GGA-PBEsol run on CaHfAg2Sn4 (space group P4/mmm), -0.5% uniaxial strain along [110] finished: unit-cell edge length a = 4.525 Å, c = 8.553 Å, density = 8.621 g/cm³, average distance from each atom to its closest neighbor = 3.079 Å, shortest Ag nearest-neighbour distance = 3.044 Å, first-shell Ag bond distance (max.) = 3.209 Å
GGA-PBEsol run on Na2ZnBr4 (space group Pnma), -1.6% biaxial strain in the (001) plane finished: unit-cell edge length a = 14.19 Å, b lattice parameter = 8.389 Å, c = 6.782 Å, density = 3.545 g/cm³, average distance from each atom to its closest neighbor = 2.545 Å, shortest Na nearest-neighbour distance = 2.892 Å [expt.: Na2ZnBr4 (Pnma): a = 14.463, b = 8.53, c = 6.766 Å (diffraction, on the paper's own axes)]
LDA run on Hf₃CN₂ (space group No. 164), -2% uniaxial strain along [0001] finished: unit-cell edge length a = 3.207 Å, c = 7.631 Å, density = 14.06 g/cm³, average distance from each atom to its closest neighbor = 2.232 Å, shortest N nearest-neighbour distance = 2.223 Å, first-shell N bond distance (max.) = 2.275 Å
PBE+U run on Y₂CrFeO₆ (space group No. 14) finished: unit-cell edge length a = 5.315 Å, b lattice parameter = 5.616 Å, c = 9.335 Å, conventional unit-cell parameter β = 124.7 deg
GGA-PBE run on IrCoSi2 (space group P4/mmm) finished: unit-cell edge length a = 2.898 Å, c = 5.747 Å, density = 10.57 g/cm³, average distance from each atom to its closest neighbor = 2.461 Å
GGA-PBEsol run on ferroelectric orthorhombic hafnium oxide, -1% uniaxial strain along [100] finished: unit-cell edge length a = 5.153 Å, b lattice parameter = 5.015 Å, c = 5.031 Å, density = 10.75 g/cm³, average distance from each atom to its closest neighbor = 2.055 Å, shortest Hf nearest-neighbour distance = 2.027 Å [expt.: unstrained HfO2 (tetragonal, P42/nmc): density = 10 g/cm³]
GGA-PBEsol run on Sn5SeTe4 (space group R-3m), -0.5% biaxial strain in the (0001) plane finished: unit-cell edge length a = 4.379 Å, c = 54.05 Å, density = 6.564 g/cm³, average distance from each atom to its closest neighbor = 3.091 Å, shortest Sn nearest-neighbour distance = 2.995 Å, first-shell Sn bond distance (max.) = 3.136 Å
r²SCAN run on Pb2Sn8Se5Te5 (space group Cm), -0.8% biaxial strain in the (001) plane finished: unit-cell edge length a = 31.75 Å, b lattice parameter = 4.357 Å, c = 9.024 Å, density = 6.471 g/cm³, average distance from each atom to its closest neighbor = 2.935 Å, shortest Se nearest-neighbour distance = 2.803 Å
GGA-PBE run on lanthanum sesquicarbide (space group No. 220) finished: unit-cell edge length a = 8.822 Å, density = 6.072 g/cm³, average distance from each atom to its closest neighbor = 1.879 Å, shortest La nearest-neighbour distance = 2.707 Å, first-shell La bond distance (max.) = 3.005 Å [expt.: a = 8.815 Å (laboratory powder X-ray diffraction), density = 6.079 g/cm³ (X-ray density)]
GGA-PBE run on GeBiGaS₄ (space group No. 119), at 1 GPa finished: unit-cell edge length a = 5.444 Å, c = 10.40 Å, density = 5.167 g/cm³, average distance from each atom to its closest neighbor = 2.575 Å, shortest S nearest-neighbour distance = 2.375 Å, first-shell S bond distance (max.) = 2.729 Å
GGA-PBE run on WVS₂Te₂, freestanding sheet finished: unit-cell edge length a = 3.388 Å, b lattice parameter = 5.900 Å, average distance from each atom to its closest neighbor = 2.490 Å, thickness d from the bottommost to the topmost atom = 3.291 Å, shortest W nearest-neighbour distance = 2.391 Å, first-shell W bond distance (max.) = 2.417 Å
GGA-PBE run on lanthanum lutetium oxide (space group No. 156), +0.5% biaxial strain in the (0001) plane finished: unit-cell edge length a = 3.804 Å, c = 17.85 Å, density = 8.058 g/cm³, average distance from each atom to its closest neighbor = 2.333 Å, shortest O nearest-neighbour distance = 2.181 Å, first-shell O bond distance (max.) = 3.151 Å